Simulation summary

- polar orthorhombic (Pca21) ZrO2 with Ga on 12.5% of the cation sites and F on 6.25% of the anion sites, stress-free, one quasi-random Zr28Ga4O60F4 cell, single domain, axis 1 the long one and 3 along the polarization as counted from fluorite: r²SCAN (remark: not checked against measurements) piezoelectric tensor component e31 -2.21 C/m2, piezoelectric tensor component e32 -2.02 C/m2, piezoelectric tensor component e15 -0.18 C/m2, piezoelectric tensor component e24 0.83 C/m2
- monoclinic P21/c Hf0.5Zr0.5O2 doped with 6.25% Si on the cation sites, film constrained in plane to the (111) net of the polar phase, biaxially strained by -2%, own lowest-energy orientation, alloy modeled by one Hf15Zr15Si2O64 SQS: LDA (remark: not checked against measurements; the monoclinic phase is strongly distorted) total energy difference with respect to the Pca2_1 ferroelectric film -14.9 meV per formula unit
- the (11-27)[1-100] symmetric tilt grain boundary in hcp Re: r²SCAN (remark: may depend on the cell's size) r_void,max (void center to nearest nucleus) 2.25 Å
- CpH(ads) on Ni(111): detailed balance with unit sticking on optB88-vdW//rev-vdW-DF2 (remark: the same calculation in rev-vdW-DF2 missed its lab check on binding energies) log₁₀ of the desorption rate coefficient in s⁻¹ at 200 °C 0.4, log₁₀ of the desorption rate coefficient in s⁻¹ at 300 °C 3.3, log₁₀ of the desorption rate coefficient in s⁻¹ at 400 °C 5.4
- Si2N2O [Cmc21], Mn on Si's site, in its lowest form at each charge: HSE06 (remark: not checked against measurements) relaxation volume in charge state 0 4.0 Å^3
- gas-phase reaction In(nPr)Cl2 → InHCl2 + propene: ωB97M(2)//PBE0-D3(BJ) (remark: not checked against measurements) enthalpy change of the reaction at 298 K 109.7 kJ/mol
- Co2B [I4/mcm]: rev-vdW-DF2 average volume per atom 8.6 Å³ per atom; vs measured: volume 8.85 Å³/atom (diffraction)
- an isolated pair of neutral Mg and Cu atoms, lowest electronic state found, spin-unrestricted: scalar-relativistic Hartree-Fock (remark: unlike r2SCAN's) number of excess majority-spin electrons at a distance of 0.9 Å 3